Computed values

- Cs2Sn2Br3I3 in Pmmm, -1.5% biaxial strain parallel to (001): HSE06@PBE calculated band gap 0.70 eV [measured: unstrained Cs2Sn2Br3I3 (alloy, Pm-3m): band gap = 1.56 eV (diffuse reflectance)]
- In3P2As in P3m1, -2% biaxial strain in the (0001) plane: r2SCAN calculated band gap 0.77 eV